With PET-MAD-S 1.6 (machine-learned potential), we obtain for Bi2AlS4I in C2/m a volume of 26.1 Å³ per atom.
Calculations on La2Pd4Al3Si (lanthanum palladium aluminum silicide) in P-4m2, no. 115 with r2SCAN+SOC yield a volume of 19.4 Å³ per atom.
Calculations on the Pb-Cd-Bi compound Pb2CdBi2 in I4/mmm, no. 139 with r²SCAN (remark: doubtful: it relaxed to a cell whose proportions differ from the given one's by over 8%) yield a density of states within about 0.2 eV of the Fermi level of 0.371 states/eV per atom, an elastic constant C11 of 18.61 GPa, an elastic constant C12 of 33.20 GPa, an elastic constant C13 of 32.81 GPa, an elastic constant C33 of 43.44 GPa and an elastic constant C44 of -3.98 GPa.
Calculations on the Ba-Pd-Ni-Al compound BaPdNiAl5 in Imm2, no. 44 with LDA (remark: doubtful: it includes the strain energy of another functional's geometry) yield an energy of formation of -0.57 eV per atom.
Calculations on Hf6NO in P3, no. 143 with r²SCAN yield a density of 13.26 g/cm³, a mean distance to the nearest neighbour of 2.227 Å, a lattice constant a of 5.561 Å and a lattice constant c of 15.45 Å.
With r2SCAN+D3(BJ), we obtain for Sn3S2SeTe3 in R3, no. 146 a reflectance at 589 nm of 36.45 %, a refractive index at 589 nm of 3.363, an extinction coefficient at 589 nm of 1.460, a refractive index at 193 nm of 1.246 and an extinction coefficient at 193 nm of 2.407.
With PBEsol, we obtain for HgCd2S2Se in P3m1, no. 156 an energy of formation of -0.46 eV per atom.
With r²SCAN, we obtain for Mg4CdSnS6 (magnesium cadmium tin sulfide) in P2/m, no. 10 (on the lattice of Mg4CdZnS6) a mean electron mass of 0.33 electron masses.
Calculations on the Nb-Fe-Ir compound NbFeIr2 in P4/mmm, no. 123 with r²SCAN (remark: doubtful) yield a bulk modulus of 260 GPa.
Calculations on Y4SiGeTe2 in Cmmm, no. 65 with PET-OMat-S (machine-learned potential) (remark: without LO-TO splitting) yield a top optical phonon of 231 cm⁻¹.
With LDA, we obtain for CrMnAs in P4/nmm (remark: doubtful) a computed band gap of 0.00 eV.
With HSE06, we obtain for MoNi5Si6 (molybdenum nickel silicide) in P4mm, no. 99 a volume of 11.8 Å³ per atom.
Calculations on WZrSe3Te in P-3m1, no. 164 with r2SCAN+rVV10 yield a volume of 24.4 Å³ per atom.
Calculations on Hf5S2Se8 in C2/m, no. 12 with r2SCAN+rVV10 yield a mean distance from the Hf site to its 6 nearest neighbours of 2.640 Å.
With LDA, we obtain for the Hf-Ti-Ga compound HfTi5Ga4 in P4/m, no. 83 (on the lattice of HfTi5Si4) a density of states within about 0.2 eV of the Fermi level of 1.247 states/eV per atom.
When TiAu (orthorhombic Pmma) at ambient pressure is measured, the ordered moment is 0.15 μB (for Ti, neutron diffraction). Calculations on B2 TiAu (at 7.5 GPa) with MS0 yield a density of states within about 0.2 eV of the Fermi level of 0.661 states/eV per atom, a mean Fermi velocity of 3.983 10⁵ m/s, a spin polarisation near the Fermi level of 11.17 % and a largest spin moment on one atom of 0.778 μB.